Calculated properties

1. monoclinic Sr$_3$InNb$_8$O$_{16}$ (space group P2$_1$/m, no. 11): r2SCAN density 5.84 g/cm³, energy above competing phases 51 meV/atom, cohesive energy 6.47 eV/atom, states at Fermi level 0.08 per eV per atom
2. hexagonal Hf$_5$Ge$_3$ (space group P6$_3$/mcm, no. 193): r2SCAN density 12.20 g/cm³, energy above competing phases 7 meV/atom, cohesive energy 6.22 eV/atom, states at Fermi level 0.37 per eV per atom
3. tetragonal CO$_2$ (space group P4$_2$/mnm, no. 136): r²SCAN+rVV10 density 1.81 g/cm³, energy above competing phases 9 meV/atom, cohesive energy 5.84 eV/atom; vs lab value: CO2 (solid, Pa-3): density = 1530 kg/m³ (194 K)
4. tetragonal ScHfSb (space group I4/mmm, no. 139): r2SCAN density 8.42 g/cm³, energy above competing phases 33 meV/atom, cohesive energy 5.07 eV/atom, states at Fermi level 0.92 per eV per atom
5. hexagonal Ni$_3$InGa$_2$ (space group P6/mmm, no. 191): r2SCAN density 8.06 g/cm³, energy above competing phases -2 meV/atom, cohesive energy 4.00 eV/atom, states at Fermi level 0.44 per eV per atom
6. TaIrAs (space group Pnma): r2SCAN density 15.93 g/cm³, energy above competing phases 356 meV/atom, cohesive energy 6.30 eV/atom, states at Fermi level 0.50 per eV per atom
7. hexagonal CsY$_2$Te$_3$ (space group P6$_3$/mmc, no. 194): r²SCAN+rVV10 density 5.47 g/cm³, cohesive energy 4.46 eV/atom, states at Fermi level 0.281 per eV per atom
8. V3C2As2 (space group P63/mmc): r2SCAN density 6.38 g/cm³, energy above competing phases 178 meV/atom, cohesive energy 5.36 eV/atom, states at Fermi level 0.50 per eV per atom
9. orthorhombic Hf$_4$Ta$_2$TlB$_8$Bi (space group Imm2, no. 44): PBEsol density 12.37 g/cm³, energy above competing phases 86 meV/atom, states at Fermi level 0.26 per eV per atom
10. PbHg10TcTe4S8 (space group P1): r²SCAN+rVV10 density 7.59 g/cm³, energy above competing phases 177 meV/atom, cohesive energy 2.28 eV/atom
11. B1 MgO: r2SCAN density 3.60 g/cm³, cohesive energy 5.25 eV/atom; vs lab value: density = 3.58 g/cm³ (magnesia), cohesive energy = 1000 kJ/mol (enthalpy of atomization)
12. hexagonal LaNb$_3$O$_6$ (space group P6$_3$/mcm, no. 193): r2SCAN density 6.25 g/cm³, energy above competing phases -46 meV/atom, cohesive energy 7.02 eV/atom
13. Ac6PdI10 (space group P-1): r²SCAN+rVV10 density 5.85 g/cm³, energy above competing phases 50 meV/atom, cohesive energy 3.95 eV/atom
14. tetragonal Sr$_2$Nb$_6$OF$_{16}$ (space group I4/m, no. 87): r2SCAN density 4.75 g/cm³, energy above competing phases 93 meV/atom, cohesive energy 5.50 eV/atom
15. rhombohedral WB$_2$ (space group R$\bar{3}$m, no. 166): r2SCAN density 12.18 g/cm³, energy above competing phases 15 meV/atom, cohesive energy 7.12 eV/atom, states at Fermi level 0.20 per eV per atom; vs lab value: WB2 (hexagonal): density = 12.75 g/cm³
16. A-type Y$_2$O$_3$: r2SCAN density 5.54 g/cm³, energy above competing phases 55 meV/atom, cohesive energy 7.17 eV/atom; vs lab value: Y2O3 (Ia-3): density = 5.01 g/cm³ (theoretical density), cohesive energy = 7.21 eV per atom (with the zero-point motion left in, extrapolated to 0 K, from enthalpies of formation and atomisation)